Computed values

Crystal	Symmetry	Case	Theory	Remark	Result	measured
Hf3S5Se	P3m1	Te_S (site 5 of 5), substitution level 1/20	PBE+D3(BJ)	-	lattice constant a 3.634 Å; lattice constant c 17.68 Å; mean distance from the doped site to its 3 nearest neighbours 2.861 Å; change in volume per atom 2.147 %	-
ZrSiO4	-	(001) film, about 8 Å thick	DFT (PBE)	-	ionization potential 7.38 eV	-
TaNb3N4	Pmm2	Sb substituting for Nb (site 3 of 3), 16.7% Sb	DFT (PBEsol)	-	theoretical gap between filled and empty levels 0.105 eV	-
CuAl4 (001)	I4/m	film 7.9 angstroms in thickness	DFT (PBE)	-	theoretical band gap 0.00 eV	-
LiAgF2 (100)	Pmn21	film 9.4 angstroms in thickness	WC	-	ionization potential 5.90 eV	-
GeSiCSn (11-20)	P3m1	film 3.7 angstroms in thickness	PBE+D3	-	ionization potential 4.70 eV	-
cubic Cs3AlF6	-	V_Al[0], 40-atom simulation cell	DFT (PBE)	-	net spin moment of the cell 3 μB; largest spin moment on one atom 0.395 μB	-
Ta2Se	P4/nmm	-	r²SCAN+D3(BJ)	-	lattice constant a 3.367 Å; lattice constant c 9.913 Å	a = 3.375, c = 9.832 Å (diffraction)
TiO2(B)	C2/m	(001) surface, 19.0 Å film	DFT (PBE)	-	electron affinity 4.40 eV	TiO2 (phase not stated): electron affinity 4.1 eV (from conduction band minimum versus vacuum)
Sb2Se3	Pnma	sheet, 1-layer	PET-MAD-S 1.6+D3(BJ) (machine-learned potential)	-	cleavage energy 0.45 J/m²	-
Y2Sc2InN5 (100)	C2/m	film 14.4 angstroms in thickness	r²SCAN+SOC	doubtful: it includes the strain energy of another functional's geometry	surface energy 2.91 J/m²	-
SnGe3SSe3	R3m	sheet, 1-layer	rev-vdW-DF2	-	formation energy -0.22 eV per atom	-
Pb5S2Se2Te (100)	I4mm	film 4.3 angstroms in thickness	DFT (PBEsol)	-	mean distance to the nearest neighbour 2.801 Å; distance between the film's outermost nuclei 3.385 Å; shortest distance between two atoms 2.714 Å	-
Ga2NP (11-20)	P3m1	film 5.3 angstroms in thickness	DFT (PBEsol)	-	ionization potential 5.42 eV	-
2H-SiC	P63mc	(11-20) surface, 9.2 Å film, hydrogen-capped	MS2	-	electron affinity 2.15 eV	-
LaY	R3m	neutral La vacancy (site 2 of 3), 24-atom cell	DFT-LDA	-	density of states within about 0.4 eV of the Fermi level 1.548 states/eV per atom	-
Cs2SnCl6	I4/mmm	-	DFT (PBEsol)	-	mean electron effective mass 0.54 electron masses	-
NbSiC2	P63mc	(11-20) surface, 6.4 Å film	DFT-LDA	-	density of states within about 0.2 eV of the Fermi level 0.339 states/eV per atom	-
Ga2Al2C3 (11-20)	R-3m	film 5.0 angstroms in thickness	PBE+D3(BJ)	-	theoretical band gap 0.29 eV	-
Cd2SSe	P3m1	(11-20) surface, 4.3 Å film	DFT (PBE)	-	surface energy 0.22 J/m²	-
CdHg2SeTe2	P3m1	V_Hg[0] (next to 1 Se and 3 Te), vs. pure elements, 24 atoms/cell	DFT (PBE)	doubtful: it includes the strain energy of another functional's geometry	formation energy 0.93 eV	-
orthorhombic RuB2 (100)	-	film 7.1 angstroms in thickness	DFT (r2SCAN)	-	surface energy 2.73 J/m²	-
LiNiCdIn (110)	F-43m	film 4.5 angstroms in thickness	DFT (PBEsol)	doubtful: it includes the strain energy of another functional's geometry	surface energy 0.94 J/m²	-
InGaAsSb	R3m	(11-20) surface, 4.4 Å film	DFT (PBE)	-	electron affinity 3.76 eV	-
LaSO	Cmce	N substituting for S, 8.33% N	AM05	-	largest spin moment on one atom 0.419 μB	-
CdHgZn2S4	Pm	-	PBEsol+D3	-	mean electron effective mass 0.10 electron masses	-
WHfSe4	Cm	-	r²SCAN+rVV10	-	density of states within about 0.2 eV of the Fermi level 0.456 states/eV per atom	-
RuCuAl4	P21/m	(100) surface, 4.1 Å film	DFT (PBE)	-	density of states within about 0.2 eV of the Fermi level 0.746 states/eV per atom	-
Cd2AsBr (11-20)	P3m1	film 6.2 angstroms in thickness	DFT (PBE)	doubtful: it includes the strain energy of another functional's geometry	surface energy 0.32 J/m²	-
monoclinic Y2O3 (100)	-	film 4.5 angstroms in thickness	DFT (r2SCAN)	-	ionization potential 5.25 eV	-
CuAl2-type Zr2Fe (101)	-	film 8.3 angstroms in thickness	DFT (PBEsol)	-	work function 3.76 eV	-
Co2PdNi2	I4mm	-	MACE-MPA-0 (machine-learned potential)	without LO-TO splitting	highest zone-center phonon frequency 236 cm⁻¹	-